DFT results

Task: estimate the LDA result for zinc blende SiGe.
Answer: computed E$_g$^dir 1.382 eV

Q: What does HSE06@PBE give for Zr$_3$HfO$_8$ [Pmm2, orthorhombic] (-2.4% axial strain in the [010] direction)?
A: The computed E$_g$^dir is 6.235 eV.

Task: estimate the HSE06@PBE result for MgB$_2$Br$_8$ [P-3m1, trigonal] (under an applied pressure of 8 GPa).
Answer: computed E$_g$^dir 2.796 eV

Task: estimate the r2SCAN result for GaBNP [P3m1, trigonal].
Answer: computed E$_g$^dir 0.731 eV

Experiment gives ZrO2 (tetragonal, P42/nmc) a smallest direct gap of 5.87 eV (film, nanostructure, 5 nm layers in Al2O3 nanolaminate, Al2O3 absorption subtracted, optical transmission and reflection).
Task: estimate the GW (G0W0 from PBE) result for ZrO2 [P42/nmc] (+3% uniaxial strain along [110], other dimensions held).
Answer: computed E$_g$^dir 5.337 eV

When SnO2 (P42/mnm) is measured, the band gap is 3.7 eV (n-type).
Task: estimate the PW91 result for SnO$_2$ [Cc, monoclinic].
Answer: computed E$_g$^dir 2.088 eV

In the lab, Al0.5In0.5N (alloy, wurtzite, P63mc) shows an optical gap of 2.56 eV (film, sputtered on sapphire, degenerate n-type 10^20-10^21 cm-3, Burstein-Moss shifted).
Task: estimate the r2SCAN result for AlInN$_2$ [P-6m2, hexagonal].
Answer: computed E$_g$^dir 1.789 eV

Q: What does HSE06@PBE give for HfSn3O8 [I-42m] (at 7.5 GPa)?
A: The computed E$_g$^dir is 3.938 eV.

Task: estimate the B3LYP result for Al$_5$P$_3$As$_2$ [I-4m2, tetragonal].
Answer: computed E$_g$^dir 2.955 eV

As measured, Si3N4 (cubic spinel, Fd-3m) has a band gap of 4.8 eV (powder, soft X-ray absorption and emission spectroscopy).
Q: What does WC give for willemite-II Si$_3$N$_4$?
A: The computed E$_g$^dir is 4.107 eV.

Task: estimate the HSE06@PBE result for NaO$_4$I [I4$_1$/a, tetragonal] (uniaxial [110] strain of +2.4%, laterally clamped).
Answer: computed E$_g$^dir 4.029 eV

When MoTe2 (P63/mmc) at ambient pressure is measured, the smallest direct gap is 1.03 eV (room-temperature photoluminescence).
Q: What does HSE06@PBE give for 2H-MoTe$_2$ (under an applied pressure of 1 GPa)?
A: The computed E$_g$^dir is 1.482 eV.

As measured, WS2 (P63/mmc) has a smallest direct gap of 1.97 eV (roughly, as the A exciton's energy, at an unstated temperature, by spectroscopic ellipsometry, on exfoliated multilayer flakes).
Q: What does LDA give for WS$_2$ [P6$_3$/mmc, hexagonal] (under biaxial strain of +2.4% in the (0001) plane, other dimensions fixed)?
A: The computed E$_g$^dir is 1.523 eV.

Q: What does GW (G0W0 from LDA) give for tetragonal PbTiO3 [P4mm]?
A: The computed E$_g$^dir is 3.943 eV.

Task: estimate the HSE06@PBE result for SnGe2STe2 [Cm] (+1% uniaxial strain along [010]).
Answer: computed E$_g$^dir 0.933 eV

In the lab, SiO2 (P42/mnm) shows an optical gap of 8.75 eV (single crystal, 290 K, optical absorption threshold).
Task: estimate the HSE06 result for rutile-type SiO$_2$.
Answer: computed E$_g$^dir 7.500 eV

Task: estimate the HSE06@PBE result for AlGa$_4$AsPSb$_3$ [Cm, monoclinic] (+1.5% axial strain in the [001] direction).
Answer: computed E$_g$^dir 0.687 eV

When unstrained CdSiAs2 (I-42d) is measured, the band gap is 1.6 eV.
Task: estimate the PBE+D2 result for CdSiAs$_2$ [I-42d, tetragonal] (fixed ZnSiAs$_2$ cell).
Answer: computed E$_g$^dir 1.176 eV

Task: estimate the HSE06@PBE result for In$_2$SeS [R3m, rhombohedral] (under biaxial strain of +1.5% in the (0001) plane, other dimensions fixed) (remark: doubtful: the step to a band edge, which was taken from another method's bands, may not hold here).
Answer: computed E$_g$^dir 0.661 eV

Q: What does GLLB-SC give for Ta$_2$LiCsO$_6$ [Fm-3m, cubic] (under an applied pressure of 2.5 GPa)?
A: The computed E$_g$^dir is 4.058 eV.

Q: What does PBEsol give for ZnSiO$_3$ [Cm, monoclinic] ((001) plane strained biaxially by +2%)?
A: The computed E$_g$^dir is 0.961 eV.

Q: What does r2SCAN+rVV10 give for SnMgO$_2$ [Imma, orthorhombic] (+1% axial strain in the [010] direction)?
A: The computed E$_g$^dir is 2.111 eV.

Q: What does HSE06@PBE give for WMoSSe3 [P3m1] (-1.5% biaxial strain in the (0001) plane)?
A: The computed E$_g$^dir is 2.020 eV.

Q: What does HSE06 give for VTaO$_5$ [Pnma, orthorhombic] ((001) plane strained biaxially by -1.2%)?
A: The computed E$_g$^dir is 3.513 eV.